DFT results

Crystal	Symmetry	System	Theory	Remark	Result	experimental value
MoTiN	I-4m2	+2% uniaxial strain along [001], other dimensions held	PBEsol	-	D(E) averaged from about 0.2 eV below to about 0.2 eV above EF 0.631 states/eV per atom; E(ε) − E(0) 3.630 meV/atom; uniaxial stress (+ tensile, − compressive) 4.750 GPa	-
Al2NP	P-6m2	-	LDA	-	lowest zone-center optical phonon frequency (negative if imaginary) -285.8 cm^-1	-
W3NbS2Se6	Cm	+0.8% biaxial strain in the (001) plane	GFN1-xTB (tight binding)	-	E(ε) − E(0) 0.947 meV/atom; average in-plane normal stress (+ tensile, − compressive) 0.957 GPa	-
tetragonal ZnF2	-	+1.6% uniaxial strain along [100], other dimensions held	MACE-MPA-0+D3(BJ) (machine-learned potential)	-	E(ε) − E(0) 1.183 meV/atom; uniaxial stress (+ tensile, − compressive) 1.928 GPa	-
ordered AlSb0.75P0.25	P-43m	-	HSE06@PBE	-	calculated energy gap 1.45 eV	-
β-SiC	-	+1% biaxial strain in the (001) plane	GW (G0W0 from PBE)	-	calculated minimum direct band gap 5.543 eV	unstrained SiC (cubic, F-43m): smallest direct gap = 6.0 eV (300 K)
Bi2ScSbS6	R3m	-	LDA	-	calculated energy gap 0.57 eV	-
ordered Sn0.125Si0.875C	P3m1	+6.75% shear strain between [11-20] and [0001]	LDA	-	calculated minimum direct band gap 2.293 eV	-
TaYO4	P-4m2	-	r2SCAN	doubtful: it includes the strain energy of another functional's geometry	formation enthalpy -3.36 eV/atom	TaYO4 (M' monoclinic, P2/c): formation enthalpy = -2067 kJ/mol, or -3.571 eV/atom (powder, 298 K, oxide melt solution calorimetry with literature oxide enthalpies)
ordered Sn0.25Si0.75	P-4m2	+0.75% uniaxial strain along [110]	GW (G0W0 from PBE)	-	calculated energy gap 0.59 eV	-
P2Se3	-	nanosheet, +2% uniaxial strain in its plane, at right angles to a shortest lattice vector	PBEsol	-	in-plane lateral strain -1.711 %	-
rock-salt TiN	Fm-3m	+3.6% biaxial strain in the (001) plane, other dimensions held	MEAM (force field)	-	lowest zone-center optical phonon frequency (negative if imaginary) 371.9 cm^-1	-
SnMn3	P63/mmc	spins alternating (0001) planes	RPBE	doubtful: it includes the strain energy of another functional's geometry	total energy relative to the ferromagnetically initialized calculation -48.16 meV per Mn atom	-
Ag5NiSn2	Pmm2	+1.6% uniaxial strain along [001]	RPBE	-	atomic volume 19.2 A^3/atom	-
MgTe	P63/mmc	-	PET-OMAD-S (machine-learned potential)	-	atomic volume 31.3 A^3/atom	MgTe (P63mc): volume = 32.42 Å³/atom (diffraction)
TiMo2ReS8	Pmm2	+0.5% biaxial strain in the (010) plane	PBE+D3(BJ)	-	D(E) averaged from about 0.4 eV below to about 0.4 eV above EF 0.440 states/eV per atom; E(ε) − E(0) 0.560 meV/atom; average in-plane normal stress (+ tensile, − compressive) 1.150 GPa	-
chalcopyrite AlCuS2	-	-	PBE	-	atomic volume 18.9 A^3/atom	volume = 18.38 Å³/atom (diffraction)
3R-MoSe2	-	+2% biaxial strain in the (0001) plane	GW (G0W0 from PBE)	-	calculated energy gap 0.98 eV	MoSe2 (R3m): optical gap = 1.54 eV (nanostructure, 1 layer, photoluminescence)
ordered Hf0.5Ti0.5O2	P4/nbm	-	PBE	-	calculated minimum direct band gap 3.055 eV	-
rutile-type CaCl2	-	at 6 GPa	GW (G0W0 from PBE)	-	calculated minimum direct band gap 8.691 eV	CaCl2 (Pnnm) at ambient pressure: band gap = 10.5 eV (single crystal, XPS and quantum yield)
ordered Ge0.5Si2.5N4	Pm	-2.4% biaxial strain in the (100) plane	PBEsol	-	E(ε) − E(0) 18.14 meV/atom; average in-plane normal stress (+ tensile, − compressive) -11.51 GPa	-
cubic LaAlO3	Pm-3m	+2% biaxial strain in the (001) plane, other dimensions held	PET-MAD-S 1.6 (machine-learned potential)	without LO-TO splitting	highest-frequency Γ mode without LO–TO splitting 643 cm^-1	-
Bi2SnSe4	I-4m2	-	PBE	-	atomic volume 30.5 A^3/atom	-
MgPb2SSe2	P-3m1	-	PBE	-	formation enthalpy -0.76 eV/atom	-